formula & space group & system & theory & remark & result & measured \\
\hline
monoclinic HfO$_2$(-111) hydroxylated to 2.3 bridged and 2.3 terminal OH groups/nm² & - & surface Hf atom (bonded to 6 O, and to C of the adsorbate; 1.6 Å below the adsorbate-free surface's top heavy atom) beside intact adsorbed pyrrole, at a coverage of 0.76/nm² & r2SCAN ΔSCF on r2SCAN+rVV10 geometries & its lab check passed, but had no case like this; its calibration, in a metal, may not carry over; less sure for a transition metal in a compound & Hf 4f7/2 core-level binding energy (CLBE, from the surface's pre-adsorption vacuum level, aligned to one measured peak) 21.50 eV & - \\
clean silver (111) surface & - & ordered monolayer of the carboxylic acid C9H18O2 (R-COOH → RCOO* + ½ H2, R = octyl), molecules packed at 3.97 per nm², 2 to a cell & rev-vdW-DF2 & this kind of calculation missed its lab check; such changes were mostly too negative & Φ$_{coated}$ − Φ$_{uncoated}$ -0.24 eV & - \\
SiH2F2 adsorbed on Si-terminated C54-TiSi2(111) & - & - & detailed balance with unit sticking on optB88-vdW//rev-vdW-DF2 & the same calculation in rev-vdW-DF2 missed its lab check on binding energies; some starts fell apart, so it may be short-lived & common logarithm of the desorption rate coefficient k$_{des}$ in s⁻¹ at 200 °C 12.7; common logarithm of the desorption rate coefficient k$_{des}$ in s⁻¹ at 300 °C 13.2; common logarithm of the desorption rate coefficient k$_{des}$ in s⁻¹ at 400 °C 13.5 & - \\
gaseous AlEtCl⁺ & - & singlet, cation of: chloro(ethyl)aluminium & ωB97X-D3(BJ) & - & zero-point vibrational energy 1.827 eV & - \\
P21/c monoclinic phase of Hf$_{0.5}$Zr$_{0.5}$O$_2$ with In dopants on 6.25% of cation sites and Ta co-dopants on 6.25% & - & cell and ions relaxed to zero stress, single Hf$_{14}$Zr$_{14}$In$_2$Ta$_2$O$_{64}$ SQS cell & HSE06 on r2SCAN+rVV10 geometries & not checked against measurements & HOMO energy relative to the polar Pca2_1 phase, anion-aligned 0.02 eV; CBM relative to the polar Pca21 phase's CBM, anion-aligned -0.20 eV & - \\
silicon (100) surface in the 2×1 reconstruction with one fluorine atom at each end of every dimer & - & etch step (*Si)SiF3 + HCl(g) → *SiH + SiClF3(g) (HCl breaking the last Si-Si back bond; once the site has reacted with 2 F2), supercell cross-section 1.18 nm² & HSE06-D3(BJ)//r2SCAN+rVV10 with a CCSD(T) cluster correction & not checked against measurements & E$_{ads}$ = E(surface + reactant) − E(surface) − E(reactant) -0.13 eV & - \\
a-In-Ga-O (cation ratio In:Ga = 3:1) & - & O atom (bonded to 2 In and 1 Ga; 3.48 Å from the defect) at an O vacancy (charge +2; the missing O was bonded to 2 In and 1 Ga; nearest metals In at 2.4 Å, In at 2.5 Å, Ga at 3.0 Å, In at 3.2 Å and Ga at 3.4 Å) & LAK on r2SCAN geometries & such values missed their lab check; a learned potential made the glass & ¹⁷O C_Q 5.35 MHz & - \\
MoO adsorbed on Si-terminated tetragonal MoSi2(112) precovered with 16.9 Si per nm² & - & 1.24 nm² cell & rev-vdW-DF2 & this method missed its lab check on clean surfaces; the surface itself rearranges; the layer rearranges into a lower form than its reference; the layer has a lower arrangement that the search missed & formation energy with Mo(s), H$_2$O(g) and H$_2$(g) as reference states -0.32 eV; ΔE$_{ads}$ relative to the clean surface (positive = weaker adsorption) 0.31 eV & - \\
tetragonal polymorph of ZrO$_2$ (P42/nmc) with 6.25% of its cation sites taken by La and 3.12% by Mo & - & cell and ions relaxed to zero stress, single Zr$_{29}$La$_2$MoO$_{64}$ SQS cell & DFT (LDA) & the same calculation in r2SCAN+rVV10 missed its lab check & mean static k value at fixed strain 37.8; smallest principal static relative permittivity, strain-clamped 23.8; middle eigenvalue of the static dielectric tensor at fixed strain 44.3; highest principal static relative permittivity at constant strain 45.4 & - \\
S located at the Σ5 (001) twist grain boundary of fcc Rh & - & 0.72 nm² per solute atom & DFT-r2SCAN & only its sign was checked against measurements & Rice-Wang strengthening energy per solute atom (positive = strengthening, negative = embrittling), solute left at its as-cleaved site -2.09 eV; Δ(2γ_int), solute left at its as-cleaved site -0.46 J m⁻² & - \\
the gas-phase ligand exchange TaI5 + SiH2Cl2 → TaClI4 + SiH2ClI & - & - & PW6B95-D3(BJ)//ωB97X-D3(BJ) & not checked against measurements & enthalpy of the singlet transition state relative to the separated reactants at 298 K 53.1 kJ/mol & - \\
CaRh2P2 & I4/mmm & - & DFT-r2SCAN & - & unit-cell edge length a 4.009 angstrom; lattice parameter c 9.687 angstrom & a = 4.018, c = 9.655 Å (ThCr2Si2-type collapsed tetragonal, single crystal, X-ray diffraction) \\
WCl⁻ → Cl⁻ + W (gas phase) & - & - & ωB97M-V//ωB97X-D3(BJ) & not checked against measurements; includes a large, rough spin-orbit shift; a ground state's spin is unsure & dissociation energy (T = 0 K) 2.38 eV & - \\
RhAl & Pm-3m & free-standing 0.74 nm thick (100) film, 5 atomic layers, both faces Al-terminated, 300 K, current along [011] & DFT-r2SCAN & not checked against measurements; magnetic here, unlike the bulk, perhaps spuriously; functionals differ widely on its moments & G$_{ball}$/W (ΔE$_F$ = -0.2 eV) 5.42 G₀/nm; G$_{ball}$/W (ΔE$_F$ = -0.1 eV) 5.95 G₀/nm; G$_{ball}$/W (ΔE$_F$ = +0.1 eV) 6.28 G₀/nm; G$_{ball}$/W (ΔE$_F$ = +0.2 eV) 6.88 G₀/nm & - \\
substitutional Zn atom in the top layer of Pd(100) & - & - & r2SCAN+rVV10 on rescaled rev-vdW-DF2 geometries & the same calculation in rev-vdW-DF2 missed its lab check on pure metals & E$_f$(Zn_Pd) with respect to solid Zn and Pd -1.42 eV; ΔE$_{seg}$ (this site minus the equivalent site at 3.9 Å depth) 0.16 eV & - \\
clean GaN(10-10) with one Sc atom substituted at the nearest same-type surface site not bonded to the reaction site & - & reaction NH3(g) → NH2* + H* (dissociative adsorption; NH2 goes to the Ga atom and H to the N atom) at two bonded surface atoms (bare Ga and bare N), periodic surface cell, 1.32 nm² & transition-state theory on RPBE//r2SCAN+rVV10 & r2SCAN+rVV10 missed its lab check on barriers; the adsorbed state is at another site & lg(k/s⁻¹), adsorbed state → TS, at 700 °C 9.3; lg(k/s⁻¹), adsorbed state → TS, at 900 °C 10.0; lg(k/s⁻¹), adsorbed state → TS, at 1100 °C 10.5 & - \\